Simulation summary

DFT (PBE) predicts that monoclinic AlInSb₂ (Cm) has a formation energy per atom of 0.0 eV/atom. PET-MAD-S 1.6+D3(BJ) (machine-learned potential) predicts that monoclinic MoWS₂Se₂ (Cm) (+3.6% shear deformation between [010] and [001]) has an energy relative to the unstrained structure of 6.347 meV atom⁻¹ and a tangential stress of 2.941 GPa. PBE+D3 predicts that tetragonal AgO₄I (I4̄2m) has a volume per atom of 17 Å^3/atom. Measurements on AgO4I (I41/a) find a volume of 14.51 Å³/atom (diffraction). DFT (PBEsol) predicts that trigonal Zr₃CN₂ (P3̄m1) (uniaxially strained by +0.75% along [11̄00]) has a mean ε_trans of -0.180 %. DFT (r2SCAN) gives orthorhombic Mo₃NbTaTi (Cmm2) (+0.75% shear deformation between [001] and [010]) a calculated bandgap of 0.0 eV. DFT (PBEsol) gives rhombohedral Ni₃Fe₂ (R3̄m) a volume per atom of 11 Å^3/atom. LAK predicts that orthorhombic Ti₂WHfO₈ (Cmmm) has a net magnetic moment μ of 0.2 μ_B/atom. hybrid DFT (HSE06) gives monoclinic TiSi₂O₆ (C2) a calculated bandgap of 6.0 eV. DFT (PBE) gives tetragonal SnIn₂La (P4/mmm) ((110) plane strained biaxially by +1%) (remark: doubtful: the k-mesh, or the interpolation on it, may be too coarse) a density of states within about 0.2 eV of the Fermi energy of 0.636 states/eV per atom and an average Fermi velocity of 4.797 10⁵ m/s. DFT (r2SCAN) predicts that Mg2CoAlO5 (Ima2) has a maximum spin magnetic moment on a single atom of 0.000 Bohr magnetons. AM05 gives monoclinic TiGeSiO₆ (P2) (remark: doubtful) a hole conductivity effective mass (directional harmonic mean) of 2.574 m_0. DFT (PBEsol) gives Nb3WC4 (Pm-3m) (remark: doubtful) a density of states within about 0.2 eV of the Fermi energy of 0.383 states/eV per atom. PBE+D3(BJ) predicts that tetragonal CuGaO₂ (copper(I) gallium oxide) (P4mm) has a unit-cell edge length a of 3.925 Å, a mass density of 5.660 g/cm³ and a mean distance to the closest neighbouring atom of 1.993 Å. As measured, CuGaO2 (R-3m) has a density of 6.034 g/cm³ (X-ray). PET-OMat-S (machine-learned potential) predicts that hexagonal Mg₂ScSe₃F (P6̄m2) has a compression modulus of 73 GPa. WC gives hexagonal AlCrTi₄N₂ (P6̄m2) (uniaxially strained by +1% along [0001]) a net magnetic moment μ of 0.3 μ_B/atom. DFT (PBEsol) predicts that BAl3P2As2 (Pmm2) (remark: doubtful) has an electron effective mass of 0.36 m_0.